- CuSiO3 (copper metasilicate) (space group Pmn21), at 1.5 GPa: PBE+D3(BJ) cell volume per atom 11.7 Å³/atom; vs measured: CuSiO3 (R-3) at ambient pressure: volume 15.50 Å³/atom (diffraction)
- B20 cobalt monosilicide: DFT (r2SCAN) cell volume per atom 10.6 Å³/atom
- SnSSe (space group P-6m2): rev-vdW-DF2 density of states within about 0.2 eV of the Fermi energy 0.462 states/eV per atom
- cubic cobalt(II) oxide (space group Fm-3m): rigid-ion Morse (force field) (remark: not the ground state) Hill shear modulus 94.48 GPa, Young's modulus (Voigt–Reuss–Hill average) 236.7 GPa, stiffness matrix element C11 264.1 GPa, stiffness matrix element C12 107.1 GPa, stiffness matrix element C44 106.9 GPa; vs measured: shear modulus 70 GPa (cubic, 293 K, polycrystal average from single-crystal data), Young's modulus 170 GPa, C11 261.23 GPa (single crystal, 298 K), C12 146.99 GPa (single crystal, 298 K), C44 84 GPa (NaCl structure, single crystal)
- ordered Cd0.5Hg0.5InAlO4 (space group Pm), -0.8% biaxial strain in the (001) plane: PET-OMAD-S (machine-learned potential) E(ε) − E(0) 1.108 meV/atom, half-trace of the in-plane stress tensor (compression negative) -1.833 GPa
- Sr3HfSnO7 (space group I4mm), +2.25% biaxial strain in the (001) plane, other dimensions held: DFT (PBEsol) mean nearest-neighbor separation 2.186 angstrom, shortest Sr–neighbor distance in the first coordination shell 2.399 angstrom, longest Sr bond length in the first coordination shell 2.952 angstrom
- CsPbBr2I (space group Amm2): PET-MAD-S 1.6 (machine-learned potential) cell volume per atom 44.7 Å³/atom
- ScPt3 (space group Pm-3m), on the lattice of ScGa3: MACE-MPA-0 (machine-learned potential) polycrystalline longitudinal elastic wave velocity v_l 3.891 km/s, aggregate shear-wave velocity V_S 2.094 km/s, Debye temperature Θ_D from the average sound velocity 267.7 K
- IrPdGeSi (space group Pmn21): DFT (PBEsol) density of states within about 0.2 eV of the Fermi energy 0.188 states/eV per atom
- NbSiC2 (space group P3m1), +1.2% biaxial strain in the (11-20) plane: PET-OMat-S (machine-learned potential) cell volume per atom 12.6 Å³/atom
- ordered PbZr0.5Ti0.5O3 (space group Amm2), +1% uniaxial strain along [100]: DFT (PBEsol) calculated E_g (direct) 2.206 eV
- Sr2ScReO6 (space group Fm-3m), +0.75% biaxial strain in the (001) plane: DFT (PBEsol) mass density 6.513 g cm⁻³, mean nearest-neighbor separation 2.125 angstrom, shortest O–neighbor distance in the first coordination shell 1.927 angstrom, longest O bond length in the first coordination shell 2.072 angstrom, strain along the (001) plane normal -0.364 %
- In2Ga4AlSb7 (space group Imm2): DFT (PBE) (remark: doubtful: it includes the strain energy of another functional's geometry) ΔE_f -0.11 eV per atom
- PtNi3Zn4 (space group R3): WC (remark: doubtful: it includes the strain energy of another functional's geometry) ΔE_f -0.20 eV per atom
- Sc3YB2N6 (space group Cm): DFT-LDA electron band mass 1.25 m_e
- CSiO4 (space group F-43m): SevenNet-0 (machine-learned potential) (remark: without LO-TO splitting) top zone-centre optical mode 1275 cm-1
- cubic perovskite SRO: DFT (PBE) density of states within about 0.2 eV of the Fermi energy 0.420 states/eV per atom, spin polarization near the Fermi level -7.52 %, maximum site-projected spin moment 1.396 μB; vs measured: SrRuO3 (perovskite, Pnma): ordered moment 1.4 μB (for Ru, neutron diffraction)
- BaPd2P2 (space group I4/mmm), started as I4/mmm: MACE-MPA-0 (machine-learned potential) bulk modulus B 98 GPa
- InSe (indium monoselenide), freestanding sheet, +3% biaxial strain in its plane: PBE0@PBE EA 4.46 eV
- AlB3N2As2 (space group P3m1), at 1 GPa: DFT (PBE) density of states within about 0.2 eV of the Fermi energy 0.153 states/eV per atom
- MoCo3 (space group P-6m2): DFT (PBEsol) ΔE_f 0.17 eV per atom; vs measured: MoCo3 (P63/mmc): formation enthalpy -21.2 kJ/mol, or -0.05493 eV/atom (298 K, solid-electrolyte emf data)
- TaVO5 (space group Pm): DFT-LDA ΔE_f -2.98 eV per atom
- CaLaAlO4 (space group I4mm): DFT (PBEsol) static dielectric constant κ 22.9
- PbCu2O2 (space group I41/amd): revPBE (remark: doubtful) harmonic mean of the directional hole effective masses 1.038 m_e
- ordered Hf0.5Zr0.5O2 (space group P-4m2), -0.8% uniaxial strain along [110]: PET-OMat-S+D3(BJ) (machine-learned potential) cell volume per atom 11.1 Å³/atom
- Ca4GeN4 (space group P21/c), -1.5% biaxial strain in the (010) plane: DFT (r2SCAN) calculated electronic band gap 1.87 eV
- RhCo (space group R-3m), at 4.5 GPa: MACE-MPA-0 (machine-learned potential) cell volume per atom 12.7 Å³/atom
- TaNbO5 (space group P2/m): DFT (PBE) calculated E_g (direct) 2.771 eV
- Zr3Al3C5 (space group P63/mmc), on the lattice of Ti3Al3C5: SCAN density of states within about 0.4 eV of the Fermi energy 0.077 states/eV per atom
- Ge2CO6 (space group C2): DFT-LDA electron band mass 0.52 m_e
- Rb6BiAs (space group P4/mmm), at 1.5 GPa: PBE+D3 harmonic mean of the directional hole effective masses 0.860 m_e
- KScTi2O6 (space group P4/mmm): DFT (PBE) harmonic mean of the directional hole effective masses 1.172 m_e